First-principles data

Calculations on Co8Al3C [#89] with GGA-PBEsol (remark: without LO-TO splitting) yield a highest zone-center phonon of 547 cm⁻¹.

With r²SCAN, we obtain for CoNi3V2Si6 [#42] a mean distance from Ni to its 8 nearest neighbours of 2.343 Å.

With r²SCAN, we obtain for La2Al3Ge [#187] (with the lattice vectors of Sr2Al3Ge) a mean distance to the nearest neighbour of 2.855 Å and a mean distance from the La site to its 12 nearest neighbours of 3.504 Å.

Calculations on SrIrAl4Si2 [P4/mmm] with GGA-PBEsol yield a bulk modulus of 98 GPa.

Calculations on IrPtCuGa [#216] with MS0 yield a formation energy of -0.30 eV per atom.

Calculations on Hf4CO3 [#221] with LDA yield a volume of 11.3 Å³ per atom.

Calculations on Nb3AsP2 [#43] with GGA-PBEsol yield a volume of 16.1 Å³ per atom.

With GGA-PBEsol, we obtain for NaAlAsH [#186] (at p = 3 GPa) (remark: without LO-TO splitting) a highest zone-center phonon of 1660 cm⁻¹.

With MGGAC, we obtain for Ca3SbCl3 [#221] a hole mass (harmonic mean over directions) of 0.469 m_e.

With PET-OMat-S (machine-learned potential), we obtain for CaZn3Ge [#99] a volume of 19.2 Å³ per atom.

With GGA-PBEsol, we obtain for Zr2TiAu [#123] a density of states within about 0.2 eV of the Fermi level of 0.872 states/eV per atom, a mean Fermi velocity of 2.574 10⁵ m/s, a shear modulus (Hill average) of 41.45 GPa, a Young's modulus (Hill average) of 112.0 GPa, an elastic constant C11 of 182.0 GPa and an elastic constant C12 of 68.97 GPa.

Calculations on LiAgAl2Se4 [#82] with GGA-PBEsol yield a formation energy of -0.82 eV per atom.

With r²SCAN, we obtain for Cu2SiS3 [#44] ((010) in-plane biaxial strain of -2.25%) a volume of 16.9 Å³ per atom.

Calculations on Ti2CuAl9 [#164] with HSE yield a formation energy of -0.28 eV per atom.

With GGA-PBEsol, we obtain for ordered Ga0.4Al0.6P0.4Sb0.6 [#160] (at p = 1.5 GPa) (remark: without LO-TO splitting) a highest zone-center phonon of 380 cm⁻¹.

Calculations on CsAuF6 [#166] (+1% (0001) biaxial strain, out-of-plane dimension fixed) with r²SCAN yield a theoretical band gap of 2.93 eV.

Calculations on GaAl2As3 [Cmc21] with HSE yield a theoretical smallest direct gap of 2.065 eV.

With HSE, we obtain for Mg3BN3 [#123] a volume of 10.6 Å³ per atom. In the lab, Mg3BN3 (P63/mmc) shows a volume of 12.46 Å³/atom (diffraction).

With LDA, we obtain for alpha-B a mean electronic relative permittivity of 9.230, a long-wavelength refractive index (mean over directions) of 3.038 and a birefringence (extraordinary less ordinary index) of -0.415. Measurements on B (beta-rhombohedral, R-3m) find an electronic permittivity of 8.4 (polycrystal, short-wavelength side of the 21 um absorption band). Measurements on B (β-rhombohedral, R-3m) find a refractive index of 3.3 (at 500 nm).

Calculations on Au3Tl2InO6 [#12] with MACE-MPA-0 (machine-learned potential) yield a bulk modulus of 100 GPa.

With MS1, we obtain for Rb3AuCl2 [#139] a volume of 39.9 Å³ per atom.

Calculations on AuSn2 [#166] with GGA-PBEsol yield a lowest optical phonon at the zone centre (negative if imaginary) of 98.97 cm⁻¹.

Calculations on NbAu2Ag [#123] with GGA-PBEsol yield a lowest optical phonon at the zone centre (negative if imaginary) of 77.50 cm⁻¹, a resistivity from phonons at 300 K (in the basal plane) of 11.02 μΩ cm, a resistivity from phonons at 300 K (along c) of 20.38 μΩ cm, an electron-phonon coupling constant λ of 0.427 and an electrons' mean free path at 300 K of 7.443 nm.

With GGA-PBEsol, we obtain for ordered LiSn0.5Ge0.5S2 [#121] a hole mass (harmonic mean over directions) of 1.166 m_e.